| crystal | symmetry | case | functional | result | experiment |
|---|---|---|---|---|---|
| fcc Au(111) slab | - | 16.5 Å film | WC | vacuum work function 5.25 eV | work function 5.31 eV ((111) face) |
| rhombohedral B2NP(11-20) slab | R3m | 8.7 Å film | DFT (PBE) | conduction band minimum below the vacuum level 4.59 eV | - |
| triclinic ordered Hf0.5Zr0.5S2 | P-1 | - | PET-OMat-S+D3(BJ) (machine-learned potential) | incompressibility 42 GPa | - |
| Sn2Ge2C | Cm | (010) surface, 5.9 Å film | PBEsol+D3(BJ) | conduction band minimum below the vacuum level 3.95 eV | - |
| hexagonal SrAlSi(11-20) slab | P-6m2 | 4.2 Å film | DFT (r2SCAN) | mean distance to the closest neighbouring atom 2.684 angstrom; vertical distance between the film's topmost and bottommost nuclei 2.357 angstrom; minimum interatomic distance 2.375 angstrom | - |
| trigonal SnGe2SeTe2(11-20) slab | P3m1 | 4.2 Å film | LAK | conduction band minimum below the vacuum level 3.84 eV | - |
| hexagonal CoNi | P-6m2 | Ir-for-Co substitution, 1 in 18 | DFT (r2SCAN) | electronic density of states near the Fermi level (within about 0.4 eV) 0.959 states/eV per atom; electron spin polarization in an energy window around EF -69.21 %; total magnetization of the cell 43.52 Bohr magnetons; largest on-site spin moment 1.891 Bohr magnetons | - |
| trigonal ordered GaSe0.5S0.5 | P-3m1 | two-dimensional crystal, 1 layer | PBE+D3 | calculated minimum direct band gap 2.371 eV | - |
| BeFeCoSi | F-43m | (110) surface, 9.4 Å film | SevenNet-0 (machine-learned potential) | surface energy per unit area 1.91 J/m² | - |
| Ni | Fm-3m | (001) surface, 15.8 Å film | DFT-LDA | DOS(EF) 1.894 states/eV per atom; electron spin polarization in an energy window around EF -82.35 %; largest on-site spin moment 0.715 Bohr magnetons | - |
| C15 ScNi2 | - | Co-for-Ni substitution, 1 in 16 | PET-OMat-S (machine-learned potential) | ΔE_sub 0.34 eV | - |
| tetragonal PbZnO2 | P4mm | two-dimensional crystal, 3 layers | hybrid DFT (HSE06) | calculated band gap Eg 1.57 eV | - |
| ordered BiBr0.5I2.5 | - | two-dimensional crystal | DFT (PBEsol) | E_form -0.70 eV per atom | - |
| TiMoSi4 | F222 | Nb substituting for Mo, 1 in 6 | PET-MAD-S 1.6 (machine-learned potential) | ΔE_sub -0.43 eV | - |
| BiSbTe3 | - | As substituting for Te (next to 2 Bi and 4 Sb) in a sheet, 16.7% As | PBE+D3 | calculated widest gap in the density of states around EF 0.655 eV; calculated occupied-unoccupied gap 0.000 eV | - |
| orthorhombic CoFe(100) slab | Cmmm | 5.6 Å film | DFT (PBE) | vacuum work function 3.43 eV | - |
| 3C-SiC(110) slab | F-43m | 6.2 Å film, hydrogen-capped | PET-MAD-S 1.6+D3(BJ) (machine-learned potential) | surface energy referenced to the bulk and molecular H2 0.264 J/m² | - |
| GeSnO4 | Cmmm | (010) surface, 9.8 Å film | HSE06@PBE | E_vac − E_VBM 8.49 eV | - |
| Ti2CN | R-3m | (11-20) surface, 4.5 Å film | DFT (PBE) | mean distance to the closest neighbouring atom 2.089 angstrom; vertical distance between the film's topmost and bottommost nuclei 3.160 angstrom; minimum interatomic distance 2.047 angstrom | - |
| trigonal Ge3Si2C | P3m1 | neutral C antisite on the Si site (site 1 of 2), 24-atom cell | rSCAN | electronic density of states near the Fermi level (within about 0.4 eV) 0.093 states/eV per atom | - |
| orthorhombic ordered InP0.6Sb0.4 | Imm2 | - | PET-OMAD-S (machine-learned potential) | θD from the mean sound velocity 232.0 K | - |
| monoclinic ordered In0.5Al0.5P0.5As0.5 | Pm | Pb-for-In substitution (site 2 of 3), 1 in 6 | DFT (r2SCAN) | ΔE_sub 1.70 eV | - |
| B1 BaO | - | - | DFT (PBE) | calculated band gap Eg 1.99 eV | band gap 4.0 eV (rocksalt) |
| TiNbGe2Si2 | C2 | (100) surface, 8.5 Å film | DFT (r2SCAN) | calculated band gap Eg 0.00 eV | - |